Compound	Symmetry	System	observed	Method	Remark	Result
InAl$_2$S$_3$	C2/m, #12	-	-	r2SCAN+D3(BJ)	-	calculated lowest direct bandgap 2.280 eV
Hf2InC MAX phase	P63/mmc	at 12 GPa	Hf2InC (P63/mmc) at ambient pressure: a = 3.31 Å (powder, X-ray diffraction), density 11.57 g/cm³ (theoretical density from lattice parameters)	r2SCAN	-	unit cell dimension a 3.236 Å; cell parameter along the c axis 14.41 Å; mass density 12.29 g/cm3; ⟨d$_{NN}$⟩ 2.429 Å; d$_{min}$(Hf–first shell) 2.228 Å; distance from Hf to its farthest first-shell neighbor 2.228 Å
TiV$_2$Mo	Fm-3m, #225	with the lattice vectors of TiNb$_2$Mo	-	r2SCAN	doubtful	net magnetization 0.94 μB/atom
Tl2CaGeS4	I-42m	-	-	LDA	doubtful: the cell is unstable against strain in DFT	single-crystal elastic constant C11 60.74 GPa; single-crystal elastic constant C12 16.17 GPa; single-crystal elastic constant C13 25.31 GPa; single-crystal elastic constant C33 91.25 GPa; single-crystal elastic constant C44 -13.09 GPa
Ba$_2$RuRhSi$_2$	P-4m2, #115	-	-	AM05+SOC	-	D(E) averaged from about 0.2 eV below to about 0.2 eV above E$_F$ 0.676 states/eV per atom
CsCuSe	Cmcm, #63	-	-	PBEsol+U	doubtful	hole effective mass (harmonic mean over directions) 1.159 m_0
Na$_2$CdSiSe$_4$	I-42m, #121	-	-	PBEsol	-	single-crystal elastic constant C13 15.17 GPa; single-crystal elastic constant C33 85.93 GPa; single-crystal elastic constant C44 9.63 GPa; Poisson's ratio (Voigt–Reuss–Hill average) 0.318; longitudinal wave velocity of the polycrystalline aggregate 3.220 km/s; v$_t$ (polycrystal) 1.663 km/s
Ga$_2$Sb$_2$Te$_5$Se	Cm, #8	with the lattice vectors of Ga$_2$Al$_2$Te$_5$Se	-	r2SCAN+D3(BJ)	without LO-TO splitting	maximum zone-center phonon frequency (no LO-TO splitting) 265 cm^-1
La$_2$AlSi$_2$	Immm, #71	-	-	r2SCAN	-	D(E) averaged from about 0.2 eV below to about 0.2 eV above E$_F$ 0.665 states/eV per atom; isotropically averaged Drude plasma energy 3.556 eV; product of resistivity and electron mean free path, averaged over directions 17.83 10⁻¹⁶ Ω m²
Ba$_3$Sc$_4$O$_9$	R-3, #148	-	-	r2SCAN	-	average volume per atom 14.4 A^3/atom
Ba2CoAuN	P4/mmm	-	-	r2SCAN	without LO-TO splitting	maximum zone-center phonon frequency (no LO-TO splitting) 765 cm^-1
BeHgZnTe3	Imm2	-	-	r2SCAN	-	unit cell dimension a 4.283 Å; cell parameter along the b axis 4.291 Å; cell parameter along the c axis 18.67 Å; mass density 6.367 g/cm3; ⟨d$_{NN}$⟩ 2.599 Å
TiMoCN	P4mm, #99	-	-	PBEsol	-	average volume per atom 9.8 A^3/atom
Cd$_4$Cu$_4$As$_3$P	I4mm, #107	-	-	r2SCAN	-	average volume per atom 17.5 A^3/atom
Cs$_3$KLi$_2$P$_2$	Pm, #6	+2.25% shear deformation between [001] and [010]	-	HSE06	-	calculated bandgap energy 1.65 eV
AlGaSTe$_2$	Cc, #9	-	-	r2SCAN	-	static ε$_r$ 9.8
Mg$_4$AsPN$_6$	Cm, #8	-	-	WC	-	calculated lowest direct bandgap 3.611 eV
Zr2Se	P63/mmc	-	-	optB88-vdW	without LO-TO splitting	maximum zone-center phonon frequency (no LO-TO splitting) 242 cm^-1
magnesium cyanamide	P6$_3$/mmc, #194	-	-	LDA	-	average volume per atom 10.6 A^3/atom
Ba$_5$SrS$_2$Se$_4$	C2/m, #12	-	-	HISS	-	hole effective mass (harmonic mean over directions) 0.525 m_0; G$_{VRH}$ 25.56 GPa; VRH-averaged elastic modulus E 63.91 GPa; highest Gamma-point phonon wavenumber of the calculated cell 203.6 cm^-1; excess enthalpy over a mechanical mixture of Immm Ba$_3$SSe$_2$ and Immm Sr$_3$SSe$_2$ 8.993 meV per atom; Poisson's ratio (Voigt–Reuss–Hill average) 0.250
Li5H4F	R-3m	-	-	r2SCAN+D3(BJ)	-	lowest zone-center optical phonon frequency (negative if imaginary) 147.7 cm^-1; average high-frequency dielectric constant 3.327; n$_∞$ (orientational average) 1.824; birefringence (n$_e$ − n$_o$) -0.070
RuCo$_2$Ni$_2$	C2/m, #12	-	-	MS-PBEl	-	net magnetization 0.94 μB/atom
NaHg$_2$GaS$_4$	I-42m, #121	-	-	MS1	-	calculated lowest direct bandgap 1.077 eV
ZrAgGa2	P4/mmm	-	-	HSE06	-	Debye temperature (elastic) 342.6 K
Ti$_2$MoAlC$_2$	P3m1, #156	-	-	HSE06	doubtful: it includes the strain energy of another functional's geometry	E$_f$ -0.70 eV atom⁻¹
BaNa$_2$Mg	Fm-3m, #225	-	-	PET-OMat-S (machine-learned potential)	-	lowest zone-center optical phonon frequency (negative if imaginary) 87.60 cm^-1
K$_2$NaAsBr$_2$Cl$_4$	I4/mmm, #139	-	-	r2SCAN	-	E$_f$ -1.54 eV atom⁻¹
copper aluminum ditelluride	Pm, #6	-	-	rev-vdW-DF2+U	doubtful	lowest zone-center optical phonon frequency (negative if imaginary) 31.49 cm^-1
Sr2AlO3H	I4mm	-	-	r2SCAN	-	lowest zone-center optical phonon frequency (negative if imaginary) 132.3 cm^-1; average high-frequency dielectric constant 3.535; n$_∞$ (orientational average) 1.880; birefringence (n$_e$ − n$_o$) 0.022
HfGeO4	I41/a	+2.4% biaxial strain in the (001) plane	-	r2SCAN	without LO-TO splitting	maximum zone-center phonon frequency (no LO-TO splitting) 761 cm^-1
delta-WN	P-6m2	-	-	HISS	-	lowest zone-center optical phonon frequency (negative if imaginary) 508.7 cm^-1
ordered ZrSb$_{0.5}$P$_{0.5}$	P6$_3$/mmc, #194	-	-	HSE06	-	average volume per atom 20.9 A^3/atom